| Compound | Space group | Case | Functional | Remark | Volume per atom [Å3/atom] | lab value |
|---|---|---|---|---|---|---|
| cubic EuMgZnAl intermetallic | F-43m | at 1.5 GPa | HSE | - | 21.8 | - |
| 6H-carborundum | - | - | GFN1-xTB (tight binding) | - | 11.3 | volume = 10.36 Å³/atom (6-layer polytype, diffraction) |
| BeCdPb2P4 | I-4 | - | PET-OMAD-S (machine-learned potential) | - | 23.3 | - |
| InNbO3 | P4mm | - | r²SCAN | doubtful: it relaxed to a cell whose proportions differ from the given one's by over 8% | 15.6 | - |
| Ca2PdAu | Fm-3m | +0.5% biaxial strain in the (110) plane | GGA-PBEsol | - | 22.0 | - |
| tetragonal manganese cadmium selenide MnCd₃Se₄ | P-42m | - | r²SCAN | doubtful: two programs disagree under PBEsol | 27.9 | - |
| alpha-CF4 | C2/c | at 1 GPa | rVV10 | - | 11.6 | CF4 (C2/c) at ambient pressure: volume = 13.32 Å³/atom (diffraction) |
| monoclinic ZnMg₃SeTe₃ | Cm | -1.5% biaxial strain in the (100) plane | GGA-PBEsol | - | 29.6 | - |
| tetragonal Nb₃Pd intermetallic | P4/mmm | - | TPSS | - | 17.1 | - |
| rhombohedral LaAuGa₂ intermetallic | R-3m | -3% biaxial strain in the (0001) plane | r²SCAN | - | 21.6 | - |
| Cu4SSeTe2 | P3m1 | +1% biaxial strain in the (10-10) plane | GGA-PBEsol | - | 20.9 | - |
| AlBAsSb | Pmm2 | +1% biaxial strain in the (001) plane | GGA-PBEsol | - | 20.9 | - |
| TaSiP2 | Amm2 | - | BEEF-vdW | - | 15.7 | - |
| In4AlAs3Sb2 | R3m | +1.5% biaxial strain in the (0001) plane | MACE-MPA-0 (machine-learned potential) | - | 31.5 | - |
| tetragonal CuInSe₂ (copper indium selenide) | P-4m2 | -3% biaxial strain in the (001) plane | GGA-PBEsol | - | 23.6 | unstrained CuInSe2 (I-42d): volume = 24.29 Å³/atom (diffraction) |
| LiAg3TiSe4 | P-43m | - | SevenNet-0+D3(BJ) (machine-learned potential) | - | 24.9 | - |
| orthorhombic KSrPdAg intermetallic | Amm2 | - | r²SCAN | - | 30.2 | - |
| orthorhombic Al₂W₂S₅O₃ | Imm2 | - | AM05 | - | 15.0 | - |
| tetragonal Sc₃Al intermetallic | I4/mmm | - | PET-OMat-S (machine-learned potential) | - | 21.8 | - |
| monoclinic Ga₂InBAs₃P | Cm | - | GGA-PBEsol | - | 20.8 | - |
| Ta2O5 | Cmmm | +2% biaxial strain in the (001) plane | PET-OMAD-S (machine-learned potential) | - | 14.3 | unstrained Ta2O5 (Pmmm): volume = 12.73 Å³/atom (diffraction) |
| orthorhombic InNbO₄ (indium orthoniobate) | Cmmm | - | SevenNet-l3i5+D3(BJ) (machine-learned potential) | - | 12.7 | InNbO4 (P2/c): volume = 11.96 Å³/atom (diffraction) |
| orthorhombic Ti₃VRh₂Pt₂ intermetallic | Fmmm | - | HSE | not the ground state; doubtful | 14.6 | - |
| monoclinic ordered Ru₅Si₀.₅Ge₀.₅ | C2/m | - | HSE | - | 13.4 | - |